Within DFT (r2SCAN), intermetallic InGaBi₂ in #122 (biaxially strained by +2.4% in the (001) plane) is found to have a N(E) within ~0.2 eV of EF of 0.057 states/eV per atom, an E(ε) − E(0) of 6.396 meV/atom and a mean biaxial stress (tension positive) of 1.199 GPa.
Within HSE06+BSE, O₂BrF in #9 (at a pressure of 1 GPa) (remark: doubtful: the result may have an error that comes from the set-up or the analysis) is found to have a lowest dipole-allowed exciton energy of 2.792 eV.
Within DFT (r2SCAN), intermetallic Pt₂In in #194 (ε_biax = +2% in the (0001) plane, all other strains zero) is found to have an average nearest-neighbour interatomic distance of 2.729 angstrom, a shortest center-to-vertex distance in the Pt coordination polyhedron of 2.678 angstrom and a longest Pt–neighbour distance in the first coordination sphere of 3.030 angstrom.
C₄Br₆ in #166 (at a pressure of 4.5 GPa) was studied in HSE06+D3, where its CBM effective mass equals 0.97 mₑ.
Within DFT (PBEsol), kesterite-type ZnCu₂SiS₄ (constrained to the Cu₂ZnGeS₄ lattice) is found to have a Debye characteristic temperature from elastic data of 390.5 K.
Within DFT (PBEsol), Ta2O5 in Cmmm (+3.6% shear strain between [001] and [100]) is found to have an E(ε) − E(0) of 3.497 meV/atom and a shear stress τ of 2.272 GPa.
C₅H₃I₂N in #42 (+1.5% axial strain along [100] at fixed cross-section) was studied in rVV10, where its hole conductivity effective mass (directional harmonic mean) equals 0.973 mₑ, its E(ε) − E(0) equals 0.201 meV/atom and its axial stress under uniaxial loading (tensile positive) equals 0.265 GPa.
LaPd in P63/mmc was studied in hybrid DFT (HSE06), where its formation enthalpy equals -0.88 eV atom⁻¹. In the lab, LaPd (Cmcm) shows a formation enthalpy of -150 kJ/mol (298 K, high temperature calorimetry).
Within MACE-MPA-0 (machine-learned potential), Ba2HfNbSe6 in P4/mmm is found to have a lowest zone-center optical phonon frequency (negative if imaginary) of -73.43 cm^-1.
Mo5Cu2 in C2/m was studied in DFT (PBEsol) (remark: without LO-TO splitting), where its maximum zone-center phonon frequency (no LO-TO splitting) equals 254 cm^-1.
AuAgRh₂Ba₄N₂ in #123 (ordered P4/mmm structure with 100% unlike-atom pairs) was studied in PET-OMat-S (machine-learned potential), where its volume per atom equals 25.9 Å^3/atom.
Within DFT (PBEsol), BeCdHgSe₃ (beryllium cadmium mercury selenide) in #156 is found to have a bulk modulus K of 56 GPa.
Within r2SCAN+SOC, InGaAl₅N₇ (indium gallium aluminum nitride) in #160 is found to have a CBM effective mass of 0.36 mₑ.
V₂FeBaAgNaO₈ in #156 (biaxially strained by -1% in the (0001) plane) was studied in hybrid DFT (HSE06) (remark: doubtful: a missing or small moment may come from starting with too little spin, or none), where its calculated minimum direct band gap equals 3.136 eV.
Within DFT (LDA), KReBr₆ (potassium rhenium bromide) in #148 (biaxially strained by -1% in the (0001) plane) is found to have a magnetic moment per atom of 0.25 μB per atom.
PbIn₄Ge₃Te₄ in #6 was studied in r2SCAN+D3(BJ), where its shortest center-to-vertex distance in the Ge coordination polyhedron equals 2.476 angstrom and its longest Ge–neighbour distance in the first coordination sphere equals 2.743 angstrom.
Within DFT (r2SCAN), Ni5CoCu4Bi2 in Cm (remark: doubtful: it relaxed to a cell whose proportions differ from the given one's by over 8%) is found to have a magnetic moment per atom of 0.29 μB per atom.
Ni2Ag2Cu3Al3 in Cm (at 9 GPa) was studied in DFT (PBEsol), where its N(E) within ~0.2 eV of EF equals 0.371 states/eV per atom.
Within DFT (r2SCAN), MoMnAs (molybdenum manganese arsenide) in #129 is found to have a N(E) within ~0.4 eV of EF of 0.472 states/eV per atom and an energy relative to the F4̄3m ordering of 322.9 meV/atom.
Within DFT (PBEsol), hexagonal Pd₂Si (uniaxially strained by -0.75% along [112̄0]) is found to have a N(E) within ~0.2 eV of EF of 0.207 states/eV per atom, an E(ε) − E(0) of 0.302 meV/atom and an axial stress under uniaxial loading (tensile positive) of -0.801 GPa.
Within DFT (r2SCAN), Sn₃Ge₂SiN₈ in #160 is found to have a volume per atom of 11.2 Å^3/atom.
CoNi₂Sb₈ (cobalt nickel antimonide) in #2 was studied in hybrid DFT (HSE06), where its formation enthalpy equals -0.01 eV atom⁻¹.
Si₄Ge₃Sn in #25 was studied in GW (G0W0@PBE), where its calculated E_gap equals 0.83 eV.
Ti₂Sr₂As₂OF₂ in #139 was studied in DFT (r2SCAN), where its density ρ equals 4.955 g/cm3, its average nearest-neighbour interatomic distance equals 2.369 angstrom, its a equals 4.034 angstrom, its unit-cell parameter c equals 19.55 angstrom and its average distance from the As site to its 4 nearest neighbors equals 2.701 angstrom. As measured, it has a = 4.049 Å.
Within SCAN, Pb₂Si₂CGe₃ in #35 (remark: doubtful: it includes the strain energy of another functional's geometry) is found to have a formation enthalpy of 0.43 eV atom⁻¹.
CaIrO3-type MgSiO₃ was studied in hybrid DFT (HSE06), where its a equals 2.679 angstrom, its unit-cell edge length b equals 9.081 angstrom, its unit-cell parameter c equals 6.641 angstrom, its density ρ equals 4.127 g/cm3, its average nearest-neighbour interatomic distance equals 1.840 angstrom and its shortest center-to-vertex distance in the Si coordination polyhedron equals 1.787 angstrom. In experiments on MgSiO3 (enstatite, Pbca), the density is 3.209 g/cm³ (298 K, given as specific gravity).
Within hybrid DFT (HSE06), intermetallic Sc₃ZrPd₂ in #123 is found to have a formation enthalpy of -0.68 eV atom⁻¹.
Within DFT (r2SCAN), Sn₃Si₃C₈ in #160 (at a pressure of 6 GPa) is found to have a N(E) within ~0.4 eV of EF of 0.038 states/eV per atom.
Within DFT (PBEsol), intermetallic CoPdNi in #44 is found to have a longest Co–neighbour distance in the first coordination sphere of 2.726 angstrom.
MgCN₂ in #166 was studied in r2SCAN+rVV10, where its volume per atom equals 10.7 Å^3/atom.
Zn₂UP₂O₁₀ in #12 was studied in HISS, where its volume per atom equals 12.9 Å^3/atom.
Within EAM (force field), WPd2Pt in I4/mmm is found to have a bulk modulus K of 208 GPa.